PET-OMat-S (machine-learned potential) gives tetragonal Y4HfC4N (space group I4/m) a compression modulus of 140 GPa. PBEsol+DMFT predicts that tetragonal Ti-Ni-Zn compound Ti4NiZn(110) (space group P4/mmm) (6.3 Å thin film) has a calculated E_gap of 0.00 eV. SevenNet-l3i5+D3(BJ) (machine-learned potential) predicts that tetragonal Ca4Bi3SbSe8F4 (space group I4mm) has a S-wave velocity of the polycrystalline material of 1.801 km s⁻¹ and a Debye temperature Θ_D from the average sound velocity of 211.8 K. hybrid DFT (HSE06) predicts that monoclinic Hg2Zn3S3Te2 (space group Cm) has a formation energy per atom of -0.53 eV per atom. DFT (r2SCAN) predicts that La substituting for Zr in monoclinic Sr2ZrPbO6 (strontium zirconium lead oxide) (space group P21/c) (site fraction 1/4) has a net μ_spin per cell of 1 μB and a highest spin moment of any atom of 0.130 μB. DFT (LDA) predicts that orthorhombic Sc2IrInO8 (scandium iridium indium oxide) (space group Cmmm) has a D(E) averaged from about 0.4 eV below to about 0.4 eV above E_F of 0.411 states/eV per atom. DFT (r2SCAN) gives Ni substituting for Pd in rhombohedral Sc-Pd-Au-In compound Sc4Pd2AuIn (space group R-3m) (site fraction 1/8) a substitution energy of 1.08 eV. r2SCAN+D4 gives As substituting for Se in tetragonal AuGaSe2 (gold gallium selenide) (space group P42/m) (site fraction 1/16) (remark: doubtful: it relaxed to a cell whose proportions differ from the given one's by over 8%) a substitution energy of 1.82 eV. DFT (r2SCAN) gives a (11-20) slab of hexagonal TaSnSe2 (tantalum tin selenide) (space group P-6m2) (5.1 Å thin film) a vacuum work function of 4.71 eV. hybrid DFT (HSE06) gives hexagonal yttrium selenide fluoride (YSeF) (space group P63/mmc) a unit-cell edge length a of 4.081 angstrom, a c lattice constant of 17.83 angstrom, a calculated density of 4.827 g cm⁻³, a mean nearest-neighbor separation of 2.597 angstrom and a shortest interatomic distance d_min of 2.356 angstrom. MACE-MPA-0+D3(BJ) (machine-learned potential) predicts that triclinic K7RbPd4S4Se4 (space group P1) has a S-wave velocity of the polycrystalline material of 1.985 km s⁻¹ and a Debye temperature Θ_D from the average sound velocity of 225.1 K. DFT (r2SCAN) gives trigonal Mn-Fe-Co compound MnFe4Co (space group P3m1) an atomic volume of 10.0 Å^3/atom. hybrid DFT (HSE06) predicts that a neutral Pd-site vacancy (next to 4 La and 8 Pd) in tetragonal La-Pd-Bi compound LaPd6Bi (space group P4/mmm) (32-atom cell, μ_i = μ_i(pure element)) (remark: doubtful: it includes the strain energy of another functional's geometry) has a formation energy E_f of 1.54 eV. r2SCAN+SOC gives a neutral Sc vacancy (site 2 of 2) in Sc3Te4 (space group Pbam) (28-atom cell) a D(E) averaged from about 0.4 eV below to about 0.4 eV above E_F of 0.167 states/eV per atom. DFT (LDA) gives trigonal Co-Pd compound Co5Pd3(11-20) (space group P3m1) (6.5 Å thin film) a magnetic moment per atom of 1.22 μB per atom. r2SCAN+rVV10 gives a (110) slab of tetragonal NbWO4 (niobium tungsten oxide) (space group I41md) (4.9 Å thin film) a γ_surf of 1.71 J/m². HSE03 gives rhombohedral ordered Hg0.5Zn0.5O(10-10) (space group R-3m) (5.5 Å thin film) an E_vac − E_VBM of 5.70 eV. DFT (r2SCAN) gives a (001) slab of cubic Al12Si (aluminum silicide) (space group Im-3) (3.8 Å thin film) a vacuum work function of 3.99 eV. Experimentally, bulk PbSe0.5Te0.5 (alloy, Fm-3m) has a band gap of 0.3 eV (300 K, optical gap). hybrid DFT (HSE06) predicts that tetragonal ordered PbSe0.5Te0.5(001) (space group I41/amd) (9.4 Å thin film) has a calculated E_gap of 0.80 eV. OFR2 predicts that P substituting for N (next to 6 Ti) in rhombohedral Ti4NbCN4 (space group R-3m) (P doping level: 25%) has a D(E) averaged from about 0.4 eV below to about 0.4 eV above E_F of 0.446 states/eV per atom. DFT (r2SCAN) gives a neutral Mg-site vacancy in orthorhombic MgZnSiO4 (space group Pmc21) (28-atom supercell) a net μ_spin per cell of 2 μB and a highest spin moment of any atom of 0.238 μB. r2SCAN+rVV10 gives neutral interstitial N in hexagonal Ti3VC2 (titanium vanadium carbide) (space group P63/mmc) (48-atom supercell) (remark: doubtful: the cells may differ in a second way, such as a distortion that only some of them made, so their differences needn't come from the stated change) a D(E) averaged from about 0.4 eV below to about 0.4 eV above E_F of 0.606 states/eV per atom. DFT (r2SCAN) gives monoclinic Co-Ni-Cu compound Co3NiCu6 (space group C2) a magnetic moment per atom of 0.60 μB per atom. HISS predicts that monoclinic Cd5SSeTe3(010) (space group Cm) (4.4 Å thin film) (remark: doubtful: it includes the strain energy of another functional's geometry) has a γ_surf of 0.24 J/m².